[HSE06] Mg6Se5S (space group C2/m): calculated Eg (direct) = 2.89 eV
[r2SCANh] GaSi3C3N (space group Pm): calculated Eg (direct) = 4.26 eV, volumetric mass density = 4.05 g cm⁻³, decomposition energy (negative if stable) = 39 meV per atom
[HSE06] TiZr3O8 (space group I-42m): calculated Eg (direct) = 5.26 eV, volumetric mass density = 5.67 g cm⁻³, decomposition energy (negative if stable) = 34 meV per atom
[HSEsol] Pb3SnTe4 (space group P4/mmm): calculated Eg (direct) = 0.54 eV, volumetric mass density = 7.93 g cm⁻³, decomposition energy (negative if stable) = 6 meV per atom
[HSE06] NbHfO4 (space group I4_1md): calculated Eg (direct) = 1.51 eV
[HSE06] Bi3LaTe6 (space group R3m): calculated Eg (direct) = 1.14 eV
[HSE06] AlZnPS (space group R3m): calculated Eg (direct) = 3.14 eV
[HSE06] BaGe2P2 (space group P4_2mc): calculated Eg (direct) = 1.29 eV
[HSE06] Zr3Y4O12 (space group P1): calculated Eg (direct) = 6.07 eV, volumetric mass density = 5.52 g cm⁻³, decomposition energy (negative if stable) = 9 meV per atom
[HSE06] In3CuP2Te2 (space group P-4m2): calculated Eg (direct) = 0.76 eV, bandgap calculated with spin–orbit coupling (SOC) = 0.59 eV
[HSE06] BiCaLi (space group Pnma): calculated Eg (direct) = 1.10 eV, bandgap calculated with spin–orbit coupling (SOC) = 0.52 eV
[HSE06] GaCuSiSe4 (space group I-4): calculated Eg (direct) = 2.68 eV, bandgap calculated with spin–orbit coupling (SOC) = 2.57 eV
[r2SCAN+U+rVV10] TiMnO3-I: calculated Eg (direct) = 2.65 eV
[HSE06] BiSbS3 (space group Pnma): calculated Eg (direct) = 1.86 eV, bandgap calculated with spin–orbit coupling (SOC) = 1.60 eV
[HSE06] olivine Cd2GeO4: calculated Eg (direct) = 2.82 eV
[HSE06] ZnBaOSe (space group P6_3mc): calculated Eg (direct) = 3.07 eV, bandgap calculated with spin–orbit coupling (SOC) = 2.95 eV
[HSE06] ScCu2ErTe4 (space group P2/m) (remark: 4f levels left out): calculated Eg (direct) = 1.13 eV, bandgap calculated with spin–orbit coupling (SOC) = 0.49 eV
[HSE06] AlLuO3 perovskite: calculated Eg (direct) = 7.84 eV
[HSE06] YSeF (space group P6_3/mmc): calculated Eg (direct) = 3.59 eV
[HSE06] CaCrTeO6 (space group P312): calculated Eg (direct) = 2.78 eV, bandgap calculated with spin–orbit coupling (SOC) = 2.75 eV
[HSE06] La3N2Cl3 (space group Cmcm): calculated Eg (direct) = 2.73 eV, bandgap calculated with spin–orbit coupling (SOC) = 2.25 eV
[HSE06] γ-AlLiSiO4: calculated Eg (direct) = 7.10 eV
[r2SCAN] Mo15Pb3Se19 (space group P2_1/m): calculated Eg (direct) = 0.12 eV
[HSE06] CaPbO2 (space group Pmmn): calculated Eg (direct) = 1.70 eV, bandgap calculated with spin–orbit coupling (SOC) = 1.59 eV
[HSE06] CdC4N2H14Br4 (space group P2_1/c): calculated Eg (direct) = 4.04 eV, bandgap calculated with spin–orbit coupling (SOC) = 3.89 eV
[HSE06] TaCuO3 (space group Cmcm): calculated Eg (direct) = 2.02 eV, volumetric mass density = 8.75 g cm⁻³, decomposition energy (negative if stable) = 116 meV per atom; vs measured: TaCuO3 (R-3c): band gap 2.23 eV (powder, diffuse reflectance)
[r2SCANh] CdCa2N2 (space group I4/mmm): calculated Eg (direct) = 1.70 eV, bandgap calculated with spin–orbit coupling (SOC) = 0.87 eV, volumetric mass density = 4.29 g cm⁻³, decomposition energy (negative if stable) = 14 meV per atom
[HSE06] Ga2ZnGeN4 (space group Pmn2_1): calculated Eg (direct) = 3.24 eV, bandgap calculated with spin–orbit coupling (SOC) = 3.24 eV, volumetric mass density = 6.09 g cm⁻³, decomposition energy (negative if stable) = -1 meV per atom; vs measured: Ga2ZnGeN4 (alloy, P63mc): band gap 3.02 eV
[HSE06] Al2SiO6H2 (space group Pna2_1): calculated Eg (direct) = 7.62 eV
[HSE06] ZnCd4Te5 (space group I-4): calculated Eg (direct) = 1.69 eV; vs measured: Cd0.8Zn0.2Te (alloy, F-43m): optical gap 1.57 eV (300 K, transmission cut-on energy, optical transmission)
[HSE06] ZnMgSi2P4 (space group I-4): calculated Eg (direct) = 1.99 eV
[HSE06] huntite-type LaFe3B4O12: calculated Eg (direct) = 3.72 eV, volumetric mass density = 4.38 g cm⁻³, decomposition energy (negative if stable) = 23 meV per atom